Q: What does DFT (PBEsol) give for SnCd3Se2Te2 (Pmmm)?
A: The E_form is -0.35 eV/atom.

Task: estimate the DFT (PBE) result for BN (F-43m).
Answer: E_form -1.20 eV/atom
When BN (F-43m) is measured, the formation enthalpy is -266.9 kJ/mol (powder, 298.15 K, fluorine bomb calorimetry).

Q: What does DFT (PBEsol) give for Sn2VMoS8 (C2/m)?
A: The E_form is -0.54 eV/atom.

Task: estimate the DFT (PBE) result for PtCoNiPdSi8 (R3m).
Answer: E_form -0.35 eV/atom

Q: What does DFT-LDA give for Cd4SSe3 (Cm)?
A: The E_form is -0.56 eV/atom.

Task: estimate the DFT (PBEsol) result for Sb2GaP2As (P3m1).
Answer: E_form 0.09 eV/atom

Q: What does DFT (PBE) give for HfCO4 (Cc)?
A: The E_form is -2.17 eV/atom.

Q: What does BLYP give for NiAuPd2In2 (P3m1)?
A: The E_form is -0.24 eV/atom.

Q: What does DFT (PBEsol) give for MoTiZrN3 (P3m1)?
A: The E_form is -1.35 eV/atom.

Task: estimate the DFT (PBE) result for RuCoPtCu (P4mm) (remark: doubtful: it includes the strain energy of another functional's geometry).
Answer: E_form 0.11 eV/atom

Q: What does r2SCAN meta-GGA give for Sr2SnTiO6 (I4/m) (remark: doubtful: it includes the strain energy of another functional's geometry)?
A: The E_form is -3.00 eV/atom.

Q: What does DFT (PBE) give for RuHfCa2O6 (P4/mmm)?
A: The E_form is -2.47 eV/atom.